[HSE06@PBE] NbTaLi2O6 (No. 38), +4.5% biaxial strain in the (100) plane, other dimensions held: computed minimum direct band gap = 5.497 eV
[PBE] TiZr2HfO8 (No. 21): computed minimum direct band gap = 3.059 eV
[MS2] Bi5SbSeTe8, 2D form, -2% biaxial strain in its plane: computed minimum direct band gap = 1.214 eV
[PBE+SOC] Cd2SeTe (P3m1), -0.5% biaxial strain in the (11-20) plane (remark: doubtful: the gap is so narrow that the bands may be crossed or inverted): computed minimum direct band gap = 0.040 eV
[HSE06] ordered Cr2S1.5Se1.5 (No. 146): computed minimum direct band gap = 0.783 eV, largest local spin magnetic moment μ_spin = 3.108 Bohr magnetons
[rVV10] ordered Sn0.125Ge0.875Se (No. 8): computed minimum direct band gap = 0.878 eV
[LDA] V2ZnCdO7 (No. 5), +0.75% biaxial strain in the (001) plane: computed minimum direct band gap = 2.392 eV
[PBE+D3(BJ)] SnCd2GeO6 (No. 146), on the lattice of Zn2SnGeO6: computed minimum direct band gap = 1.695 eV
[r2SCAN+D3(BJ)] ordered Si0.25Ge0.75C (No. 215), +2% uniaxial strain along [001]: computed minimum direct band gap = 1.911 eV
[GW (G₀W₀@PBE)] ordered KCl0.5Br0.5 (No. 123), at 1.5 GPa: computed minimum direct band gap = 7.449 eV
[HSE06@PBE] Zn3CdS2SeTe (Cm): computed minimum direct band gap = 1.256 eV
[HSE03] wolframite-type TaInO4: computed minimum direct band gap = 5.068 eV
[PBE] Ge2CO6 (No. 21), on the lattice of Si2CO6: computed minimum direct band gap = 4.199 eV
[GW (G₀W₀@PBEsol)] CoVSi (No. 216), -2% biaxial strain in the (001) plane: computed minimum direct band gap = 1.615 eV
[WC] normal spinel SnMg2O4 (No. 227): computed minimum direct band gap = 1.951 eV
[PBE0] TlScF4 (P4/mmm), +3% uniaxial strain along [001], other dimensions held: computed minimum direct band gap = 6.672 eV
[PBEsol] ScLiCs2Cl6 (No. 166): computed minimum direct band gap = 3.830 eV
[PBEsol] α-TeO2, -2.4% uniaxial strain along [110]: computed minimum direct band gap = 2.850 eV; vs lab value: unstrained TeO2 (alpha-TeO2 (paratellurite), P41212): smallest direct gap 3.79 eV (powder, diffuse reflectance spectroscopy)
[PBE0@PBE] BaLiTeF (P4/nmm), -2.4% biaxial strain in the (110) plane, other dimensions held: computed minimum direct band gap = 4.033 eV
[PBE0] Ti2CaSrO6 (No. 121): computed minimum direct band gap = 4.500 eV
[r2SCAN] ordered Cd0.5Zn0.5Te (No. 160): computed minimum direct band gap = 1.234 eV
[GW (G₀W₀@PBEsol)] tetragonal GeO2, +4.5% shear strain between [100] and [001]: computed minimum direct band gap = 3.664 eV; vs lab value: unstrained GeO2 (rutile, P42/mnm): band gap 4.68 eV (10 K, optical absorption)
[HSE06] SnGeC14 (P-4m2), +0.5% biaxial strain in the (001) plane: computed minimum direct band gap = 2.862 eV
[PBE+D3] Hg2Zn2S3Se (Pm) (remark: doubtful: the gap is so narrow that the bands may be crossed or inverted): computed minimum direct band gap = 0.056 eV